Simulation summary

CuPt-type GaAs₀.₅Sb₀.₅
functional: PET-OMAD-S (machine-learned potential)
volume: 26 Å³ per atom

ordered In₀.₅Ga₀.₅Se (P4/mmm, #123), +1.5% biaxial strain in the (001) plane
functional: PET-OMAD-S (machine-learned potential)
volume: 23 Å³ per atom

LiFeAs₂O₇ (C2, #5)
functional: DFT (PBEsol)
volume: 12 Å³ per atom

CuPt-ordered Ga₀.₅Al₀.₅As, +1.5% uniaxial strain along [0001]
functional: r2SCAN meta-GGA
volume: 23 Å³ per atom

ZrSiC₂ (P3m1, #156)
functional: DFT (PBE)
volume: 13 Å³ per atom

WTa₃O₈ (Pmmm, #47)
functional: PW91
volume: 12 Å³ per atom

W2MoO9 (Cmmm), +3% biaxial strain in the (001) plane
functional: DFT (PBEsol)
volume: 16 Å³ per atom

Si5C3Ge2 (I-4m2), at 3 GPa
functional: DFT-LDA
volume: 13 Å³ per atom

ZnS (P6₃mc, #186), +2% biaxial strain in the (0001) plane
functional: SevenNet-l3i5 (machine-learned potential)
volume: 21 Å³ per atom
observed: unstrained ZnS (4-layer polytype, P63mc): volume 19.81 Å³/atom (diffraction)

Si2CGe (R3m)
functional: GFN1-xTB (tight binding)
volume: 18 Å³ per atom

BiSbSe₂Te (R3m, #160)
functional: optB88-vdW
volume: 31 Å³ per atom

Mn3Ir (P63/mmc), -2.25% uniaxial strain along [1-100]
functional: r²SCAN+rVV10
volume: 11 Å³ per atom

marcasite-type NiAs₂
functional: DFT (PBE)
volume: 17 Å³ per atom
observed: volume 16.29 Å³/atom (diffraction)

ZnLaScO₄ (I4mm, #107)
functional: SevenNet-l3i5+D3(BJ) (machine-learned potential)
volume: 13 Å³ per atom

Mn₂IrC₂ (Cmcm, #63)
functional: DFT (PBE)
volume: 10 Å³ per atom

3R-MoS2 (R3m), +3.6% uniaxial strain along [11-20]
functional: GFN1-xTB (tight binding)
remark: doubtful: it relaxed to a cell whose proportions differ from the given one's by over 8%
volume: 18 Å³ per atom
observed: unstrained MoS2 (R3m): volume 17.73 Å³/atom (diffraction)

Ni₄Cu₃In₇ (P3m1, #156)
functional: DFT (PBEsol)
remark: doubtful
volume: 19 Å³ per atom

β-Sn3N4 (P63/m)
functional: r2SCAN meta-GGA
volume: 17 Å³ per atom

ZrS2 (P-3m1)
functional: PBE+D3(BJ)
volume: 22 Å³ per atom

TaTi3O8 (C222)
functional: SevenNet-0 (machine-learned potential)
volume: 12 Å³ per atom

ReO3-type WO₃, +1% biaxial strain in the (001) plane
functional: AM05
volume: 14 Å³ per atom
observed: unstrained WO3 (P21/c): volume 13.24 Å³/atom (diffraction)

Sc₂InN₃ (P-3m1, #164)
functional: DFT-LDA
volume: 11 Å³ per atom

Li₂SrSiO₄ (P3₁21, #152), at 10 GPa
functional: rigid-ion Morse (force field)
volume: 11 Å³ per atom

ordered Si₀.₅Ge₀.₂₅Sn₀.₂₅ (P-4m2, #115), -1.5% biaxial strain in the (001) plane
functional: DFT-LDA
volume: 23 Å³ per atom

ordered CdS₀.₅Se₀.₅ (P4/mmm, #123)
functional: DFT (PBEsol)
volume: 21 Å³ per atom

Ge₃C (R3m, #160)
functional: GFN1-xTB (tight binding)
volume: 19 Å³ per atom

Rb4CuPBr3 (P-6m2), at 0.5 GPa
functional: RPBE
volume: 42 Å³ per atom

TiSiC2 (P63mc)
functional: DFT (PBE)
volume: 12 Å³ per atom

Mn₃Cu₃ZnAl₅ (P4mm, #99), +1.6% uniaxial strain along [100]
functional: DFT (PBEsol)
volume: 13 Å³ per atom

rocksalt AgCl (Fm-3m, #225)
functional: MS2
volume: 21 Å³ per atom
observed: volume 21.33 Å³/atom (diffraction)

NbW₆ (Fmmm, #69), -1% uniaxial strain along [100]
functional: PET-MAD-S 1.6 (machine-learned potential)
volume: 16 Å³ per atom

ordered Sc₀.₅Ga₀.₅N (P4/mmm, #123), -0.8% uniaxial strain along [100]
functional: DFT (PBEsol)
volume: 10 Å³ per atom